Calculated properties

Task: estimate the r2SCAN result for Sc5Ni4Ge6 (space group Immm).
Answer: volume 16 Å3/atom

Q: What does r2SCAN give for ThONH (space group P21/m)?
A: The volume is 13 Å3/atom.

Task: estimate the r2SCAN result for ThFe3Al2 (space group P6/mmm).
Answer: volume 16 Å3/atom

Task: estimate the HSE06 result for YCu2Te3 (space group C2/m).
Answer: volume 28 Å3/atom

Task: estimate the r2SCAN result for Ni3Si (space group I-4).
Answer: volume 11 Å3/atom

Task: estimate the r2SCAN+rVV10 result for SrGa2S4 (space group Cccm).
Answer: volume 23 Å3/atom

Task: estimate the HSEsol result for Mg3Cd8BeTe12 (space group P1).
Answer: volume 33 Å3/atom

Q: What does r2SCAN+rVV10 give for Ag2In2SeS3 (space group C2)?
A: The volume is 25 Å3/atom.

Task: estimate the r2SCAN result for CaYIn (space group P63/mmc).
Answer: volume 29 Å3/atom

Q: What does vdW-DF3-opt2 give for α-Sr?
A: The volume is 52 Å3/atom.
When it is measured, the volume is 56.32 Å³/atom (diffraction).

Q: What does r2SCAN give for tetragonal gamma-LiAlO2?
A: The volume is 10 Å3/atom.
When LiAlO2 (P41212) is measured, the volume is 10.43 Å³/atom (345 K, diffraction).

Task: estimate the r2SCAN result for PaC (space group Fm-3m) (no spin).
Answer: volume 16 Å3/atom

Q: What does r2SCAN+U give for La2W19O57 (space group P-1)?
A: The volume is 14 Å3/atom.

Q: What does r2SCAN give for Mn3Pd7 (space group Cmmm)?
A: The volume is 15 Å3/atom.

Q: What does r2SCAN+rVV10 give for Mg24Zn7CrTe32 (space group P-42m)?
A: The volume is 32 Å3/atom.

Q: What does LDA give for NiSi2 (space group Fm-3m)?
A: The volume is 13 Å3/atom.
As measured, it has a volume of 13.17 Å³/atom (diffraction).

Task: estimate the r2SCAN+rVV10 result for PtBiSb (space group P213).
Answer: volume 24 Å3/atom

Task: estimate the r2SCAN+rVV10 result for Mg4Te3Se (space group Pmm2).
Answer: volume 31 Å3/atom

Task: estimate the PBEsol result for TiW7 (space group Im-3m).
Answer: volume 16 Å3/atom

Task: estimate the r2SCAN+rVV10 result for HgCd2Te3 (space group Cc).
Answer: volume 35 Å3/atom

Q: What does HSE06+D3 give for CdZn2Te2Se (space group Cc)?
A: The volume is 27 Å3/atom.

Q: What does r2SCAN give for La5O2NS4 (space group C2/m)?
A: The volume is 22 Å3/atom.

Q: What does r2SCAN give for D022 VPt3 (space group I4/mmm)?
A: The volume is 15 Å3/atom.
When VPt3 (I4/mmm) is measured, the volume is 14.36 Å³/atom (diffraction).

Task: estimate the r2SCAN result for alpha-CdP2.
Answer: volume 23 Å3/atom
As measured, CdP2 (Pna21) has a volume of 23.07 Å³/atom (diffraction).